Calculated properties

CuS2O7 [P-1], on the lattice of CdS2O7 by DFT-PBEsol (remark: doubtful) → highest spin moment of any atom 0.636 μB
layered LiCrO2 [R-3m], +1.6% uniaxial strain along [0001], other dimensions held by HSE03 (remark: not the ground state) → highest spin moment of any atom 2.870 μB [experimental value: unstrained LiCrO2 (R-3m): ordered moment 2.68 μB (for Cr, neutron diffraction)]
CoNiZnO4 [Imma], at 2.5 GPa by DFT-HSE06 → highest spin moment of any atom 0.882 μB
Eu3HgSTe3 [R3m], +3% biaxial strain in the (11-20) plane by DFT-HSE06 → highest spin moment of any atom 6.965 μB
kaliochalcite (KH3Cu2S2O10) by DFT-HSE06 → highest spin moment of any atom 0.779 μB
La6IrO12 [R-3], +2% biaxial strain in the (0001) plane by DFT-r2SCAN → highest spin moment of any atom 1.661 μB, median optical excitation energy 6.870 eV, E(ε) − E(0) 8.129 meV atom⁻¹, mean in-plane stress σ∥ (positive = tensile) 4.133 GPa
C8H5NiS5 [P21] by r2SCAN+rVV10 → highest spin moment of any atom 0.449 μB
HfVO4 [P-42_1m] by LDA+U → highest spin moment of any atom 1.002 μB
LiY2RuO6 [C2/m], at 10 GPa by DFT-r2SCAN → highest spin moment of any atom 2.028 μB
CaMnF6 [Fm-3m] by PBEsol+U → highest spin moment of any atom 2.569 μB
spinel Ni2GeO4, -1.5% uniaxial strain along [110] by LDA+SOC → highest spin moment of any atom 1.513 μB, magnitude of the largest atomic orbital magnetic moment 0.172 μB [experimental value: unstrained Ni2GeO4 (spinel, Fd-3m): ordered moment 2.2 μB (for Ni, neutron diffraction)]
WCo4Al [F-43m] by DFT-r2SCAN (remark: doubtful) → highest spin moment of any atom 1.526 μB
VSe [Cmcm] by DFT-r2SCAN → highest spin moment of any atom 2.481 μB
KOsOCl4 [C2/m], -0.8% uniaxial strain along [010] by r2SCAN+D3(BJ) (remark: doubtful: the k-mesh, or the interpolation on it, may be too coarse) → highest spin moment of any atom 0.662 μB
AmO2 [I4_1/amd] by r2SCAN-L → highest spin moment of any atom 5.294 μB, ΔE vs. fluorite phase 209.7 meV atom⁻¹
LiLa2RuO6 [C2/m], -3.6% biaxial strain in the (001) plane by DFT-HSE06 → highest spin moment of any atom 2.092 μB, E(ε) − E(0) 25.37 meV atom⁻¹, mean in-plane stress σ∥ (positive = tensile) -9.644 GPa [experimental value: unstrained LiLa2RuO6 (P21/c): ordered moment 2.2 μB (powder, for Ru, neutron diffraction)]
Sc5MnPd4 [P4/mmm], spins alternating (001) planes by MS0 (remark: doubtful) → highest spin moment of any atom 2.820 μB
Ca2OsBiO6 [R-3], -3% biaxial strain in the (0001) plane by PBEsol+SOC → highest spin moment of any atom 1.677 μB, magnitude of the largest atomic orbital magnetic moment 0.098 μB
TiMoReS6 [P3m1], at 2 GPa by HISS → highest spin moment of any atom 0.623 μB
C14H24N2NiO15P4 [C2/c], -1% biaxial strain in the (001) plane by DFT (LDA) → highest spin moment of any atom 1.530 μB
CuC4N6 [P42/mnm], on the lattice of MnC4N6 by DFT-HSE06 → highest spin moment of any atom 0.762 μB [experimental value: unstrained CuC4N6 (Pnnm): ordered moment 1.05 μB (powder, for Cu)]
terbium gallium garnet (Tb3Ga5O12) by TASK → highest spin moment of any atom 5.803 μB
Pr2S2Te [I4/mmm] by r2SCAN+SOC → highest spin moment of any atom 1.903 μB, magnitude of the largest atomic orbital magnetic moment 0.413 μB
RaMnWO6 [P312], at 6 GPa by LAK → highest spin moment of any atom 2.864 μB
MgFeSn [P4/nmm], spins parallel by WC → highest spin moment of any atom 2.355 μB
ZnMn2TiO6 [R3], +1.5% biaxial strain in the (0001) plane, other dimensions held by revPBE0 → highest spin moment of any atom 4.366 μB
BaCaMnO4 [I4mm], +1.5% uniaxial strain along [001] by r2SCAN-L → highest spin moment of any atom 2.573 μB
YMn3Al3GaO12 [R-3], spins parallel by HISS → highest spin moment of any atom 3.346 μB
C10H12Br2CuN4O2 [P-1], at 4 GPa by PBEsol+SOC → highest spin moment of any atom 0.451 μB, magnitude of the largest atomic orbital magnetic moment 0.012 μB
Ba2MnO3 [P-3m1], at 4 GPa by LDA+U → highest spin moment of any atom 4.707 μB
SrBiFeNbO6 [R3], -2.25% biaxial strain in the (0001) plane by DFT-r2SCAN → highest spin moment of any atom 3.533 μB, E(ε) − E(0) 11.18 meV atom⁻¹, mean in-plane stress σ∥ (positive = tensile) -6.070 GPa
FeCuP2O6 [R3] by HLE17 → highest spin moment of any atom 3.806 μB